Calculated properties

rock-salt KBr (Fm-3m) by DFT (PBE) -> atomic volume 37.6 Å^3/atom [measured: volume = 35.69 Å³/atom (diffraction)]